Computed values

rhodochrosite (MnCO3) (#167) by PBEsol => calculated minimum direct energy gap 2.108 eV
monoclinic ordered Zn0.5Cd0.5S0.5Se0.5 (#6), ε_[010] = +1%, uniaxial by PBE => calculated minimum direct energy gap 0.860 eV; vs experiment: Zn0.5Cd0.5S0.5Se0.5 (wurtzite, P63mc): band gap = 2.45 eV (film, 300 K, optical transmission)
orthorhombic CsGeClI2 (#47), lattice parameters set to CsSnClI2 values by PBEsol0 => calculated minimum direct energy gap 3.549 eV
rhombohedral PbCdSeTe (#160) by HSE06@PBE => calculated minimum direct energy gap 1.231 eV
tetragonal strontium titanium lead oxide (Sr2TiPbO6) (#123), lattice parameters set to Ba2TiPbO6 values by r2SCAN => calculated minimum direct energy gap 0.981 eV
BiSbS3, sheet by WC => calculated minimum direct energy gap 0.899 eV
orthorhombic ordered Sc0.75Al0.25N (#47), +1.5% (100) biaxial strain by HSE03 => calculated minimum direct energy gap 1.160 eV
hexagonal ordered W0.5Mo0.5SeTe (#187), +0.75% (0001) biaxial strain by B3PW91 (remark: doubtful: the step to a band edge, which was taken from another method's bands, may not hold here) => calculated minimum direct energy gap 1.061 eV
monoclinic ordered Sn0.2Ge0.4Si0.4 (#8), +1.5% biaxial strain in (001), no Poisson relaxation by r2SCAN => calculated minimum direct energy gap 0.727 eV
WMo2S4TeSe, sheet, strained +3% along both in-plane axes by PBE0@PBE => calculated minimum direct energy gap 2.516 eV
hexagonal AlB5P6 (#189) by PBE+D3 => calculated minimum direct energy gap 0.529 eV
monoclinic ordered Ge1.5Si1.5N4 (#5) by HSE06@PBE => calculated minimum direct energy gap 4.208 eV
Ba2SiN2Cl2 (C2/m), on the lattice of Sr2SiN2Cl2 by PBE => calculated minimum direct energy gap 3.287 eV
Al2PAs (P3m1), -0.8% uniaxial strain along [0001] by GW (G₀W₀@PBE) => calculated minimum direct energy gap 2.725 eV
Rb2CdSe2O6 (R-3m) by PBE0@PBE => calculated minimum direct energy gap 6.462 eV; vs experiment: band gap = 4.75 eV (powder, UV-vis diffuse reflectance)
Sr2CaO3 (P-3m1), -1.2% biaxial strain in the (0001) plane by PBE => calculated minimum direct energy gap 3.502 eV